First-principles data

Formula; Symmetry; Case; lab value; Theory; Result
Mn3AgNi; No. 8; -; -; rev-vdW-DF2; "density of electronic states g(E) within roughly 0.2 eV on either side of the Fermi level 0.859 states/eV per atom; spin polarization near the Fermi level -7.45 %; largest atomic spin magnetic moment 3.316 μB"
Sn3Np; No. 123; +0.5% (100) biaxial strain; unstrained Sn3Np (Pm-3m): volume = 24.77 Å³/atom (diffraction); DFT (r2SCAN); volume per atom 25.7 Å^3/atom